DFT results

crystal	space group	system	theory	computed E_g [eV]	observed
COSe	R3m	-	LC-ωPBE	10.6	-
Li2HfS2Se	C2/m	-	HSE06	1.9	-
In8AlGaP6Sb4	C2	+1.5% shear strain between [100] and [010]	PBEsol	0.0	-
In4SiS4	Cc	-	evGW0@r²SCAN	0.9	-
TaRbF6	Cmme	under an applied pressure of 2.5 GPa	optB88-vdW	4.5	-
Pt2VSnSe8	P2/m	-	r²SCAN+rVV10	0.0	-
C22H24S2	P-1	-	LDA	2.7	-
MgCaRb2Sb2	P-4m2	+0.5% [001] uniaxial strain	PBEsol+D3	1.1	-
Sr2AuCuP2	P-6m2	on the lattice of Sr2NiCuP2	PBEsol	0.0	-
Mg3S2Te	P6_3mc	-	PBEsol	1.4	-
Tl3SeO4F	I4/mcm	-1.2% [001] uniaxial strain	r2SCAN	3.3	-
Cd6SnO8	Fm-3m	at 2 GPa	GW (G0W0@r²SCAN)	1.1	-
Al2In2STe3	P3m1	-	LDA	0.4	-
Ag2PdTe	Cmcm	-	HSE06	0.0	-
Na2InBiI6	R3	+0.5% biaxial strain in the (0001) plane	B3PW91	2.7	-
hexagonal Al4SiC4	-	-	CAM-B3LYP	5.2	band gap = 2.5 eV (hexagonal wurtzite-type Al4SiC4, phase modulated spectroscopic ellipsometry)